DFT results

GGA-PBEsol gives the Ti-Mn-Mo compound TiMnMo in Imma, No. 74 a min. optical phonon freq. at Γ (imag. as negative) of 129.0 cm^-1.
HSE gives NaCaLuH6 (sodium calcium lutetium hydride) in P-6, No. 174 (P = 5 GPa) a min. optical phonon freq. at Γ (imag. as negative) of 65.50 cm^-1.
PET-MAD-S 1.6 (machine-learned potential) gives Au2AgAl in P4/mmm a min. optical phonon freq. at Γ (imag. as negative) of 58.51 cm^-1.
r²SCAN gives K2TlAsCl6 in R3, No. 146 (+1.6% isotropic strain within the (11-20) plane) a min. optical phonon freq. at Γ (imag. as negative) of 34.79 cm^-1.
GGA-PBEsol predicts that Mg2GeO4 in Imma has a min. optical phonon freq. at Γ (imag. as negative) of 149.1 cm^-1, a relative permittivity εr (electronic contribution, averaged over directions) of 3.383, a directionally averaged lattice thermal conductivity κL at 300 K of 18.63 W/mK, an average lattice thermal conductivity of the isotopically pure crystal at 300 K of 19.05 W/mK and a mean long-wavelength refractive index of 1.839. When Mg2GeO4 (Fd-3m) is measured, the refractive index is 1.769 (powder, at 589 nm, grain immersion in white light).
HSE gives TaGe2 (tantalum germanide) in P6222, No. 180 (P = 15 GPa) a min. optical phonon freq. at Γ (imag. as negative) of 75.13 cm^-1.
r²SCAN predicts that NaH2N in Pmmn, No. 59 has a min. optical phonon freq. at Γ (imag. as negative) of -26.71 cm^-1, a relative permittivity εr (electronic contribution, averaged over directions) of 2.691 and a mean long-wavelength refractive index of 1.640.
PET-OMAD-S+D3(BJ) (machine-learned potential) gives GaBP2 in P3m1, No. 156 a min. optical phonon freq. at Γ (imag. as negative) of 57.37 cm^-1.
r²SCAN predicts that GaAl2N3 (gallium aluminum nitride) in Immm, No. 71 has a min. optical phonon freq. at Γ (imag. as negative) of 196.8 cm^-1, a directionally averaged lattice thermal conductivity κL at 300 K of 27.71 W/mK and an average lattice thermal conductivity of the isotopically pure crystal at 300 K of 27.92 W/mK.
PET-MAD-S 1.6 (machine-learned potential) gives Hf4AlAsN2 in P-6m2, No. 187 a min. optical phonon freq. at Γ (imag. as negative) of 71.37 cm^-1.
MACE-MPA-0 (machine-learned potential) predicts that YAgSSe in R-3m, No. 166 has a min. optical phonon freq. at Γ (imag. as negative) of 48.36 cm^-1.
r²SCAN gives Cs2Mg2SbBi in P4mm a min. optical phonon freq. at Γ (imag. as negative) of 49.56 cm^-1, a directionally averaged lattice thermal conductivity κL at 300 K of 2.088 W/mK, a phonon thermal conductivity κph in the plane normal to c at 300 K of 2.788 W/mK, a c-axis phonon thermal conductivity κph at T = 300 K of 0.690 W/mK and an average lattice thermal conductivity of the isotopically pure crystal at 300 K of 2.113 W/mK.
r²SCAN gives moissanite-6H (SiC) (+1% isotropic strain within the (10-10) plane) a min. optical phonon freq. at Γ (imag. as negative) of 145.6 cm^-1, a relative permittivity εr (electronic contribution, averaged over directions) of 6.657 and a mean long-wavelength refractive index of 2.580. Experiment gives unstrained SiC (6H, P63mc) an electronic permittivity of 6.7 (300 K). Experiment gives unstrained SiC (α, 6H, P63mc) a refractive index of 2.67.
GGA-PBEsol predicts that WMoTaC3 (tungsten molybdenum tantalum carbide) in P-6, No. 174 (using the WMoCrC3 cell parameters) has a min. optical phonon freq. at Γ (imag. as negative) of 189.1 cm^-1.
SevenNet-l3i5 (machine-learned potential) gives SnCSi in Imm2 a min. optical phonon freq. at Γ (imag. as negative) of 90.58 cm^-1.
r²SCAN predicts that TiSi2-type TiGe2 (-0.5% isotropic strain within the (001) plane) has a min. optical phonon freq. at Γ (imag. as negative) of 98.99 cm^-1.